Calculated properties

Q: What does r²SCAN give for the ScIr3B (111) surface (Pm-3m, cubic)?
A: The surface energy σ is 2.20 J/m2.

Q: What does r²SCAN+U give for MgFe3O2(PO4)2 (C2, monoclinic)?
A: The density is 3.86 g/cm3 and the E_hull (compound itself excluded from the hull) is 17 meV/atom.

Q: What does r²SCAN+rVV10 give for InSiSe3 (P21/c, monoclinic)?
A: The E_f is -0.56 eV per atom.

Q: What does r²SCAN+U give for Y2FeMoO7 (Imma, orthorhombic)?
A: The mean atomic volume is 12.0 Å³/atom.

Q: What does r²SCAN+rVV10 give for TlAgTe (P4/nmm, tetragonal)?
A: The mean atomic volume is 28.8 Å³/atom.
Measurements on TlAgTe (Pnma) find a volume of 27.63 Å³/atom (diffraction).

Task: estimate the r²SCAN result for Hf2VCo (Fm-3m, cubic).
Answer: maximum local moment m_max 2.31 μB, net magnetization 0.68 T, unsigned degree of spin polarisation at EF 26 % and energy of the lowest non-ferromagnetic order relative to the ferromagnetic state 12 meV per magnetic atom

Task: estimate the r²SCAN+rVV10 result for Au3O2(CO3) (P-1).
Answer: density 9.04 g/cm3, E_hull (compound itself excluded from the hull) 65 meV/atom and atomization energy per atom 4.20 eV per atom

Task: estimate the r²SCAN+U result for stibivanite-2M (VSb2O5).
Answer: E_f -1.73 eV per atom

Task: estimate the r²SCAN result for Mn4FeCo7Si4 (Pmm2, orthorhombic).
Answer: density 7.52 g/cm3, E_hull (compound itself excluded from the hull) 19 meV/atom, atomization energy per atom 4.78 eV per atom and total DOS at the Fermi energy 0.25 per eV per atom

Q: What does r²SCAN give for V5CoB12 (P6/mmm, hexagonal)?
A: The mean atomic volume is 7.7 Å³/atom.

Task: estimate the r²SCAN result for PdTl2 (I4/mcm).
Answer: bulk modulus K 66 GPa

Task: estimate the HSE06 result for RbTlF4 (P4/mmm, tetragonal).
Answer: total magnetic moment per atom 0.00 μB per atom

Q: What does r²SCAN give for MgPtAu4 (Cmmm, orthorhombic)?
A: The shear modulus is 37 GPa and the Young's modulus E is 104 GPa.

Task: estimate the r²SCAN+U result for rhodochrosite (manganese(II) carbonate).
Answer: total magnetic moment per atom 0.00 μB per atom

Task: estimate the r²SCAN+U result for Mn7O6F2 (Cm).
Answer: E_f -2.07 eV per atom

Task: estimate the PBE result for CrTiOCl7 (Fmm2).
Answer: total magnetic moment per atom 0.10 μB per atom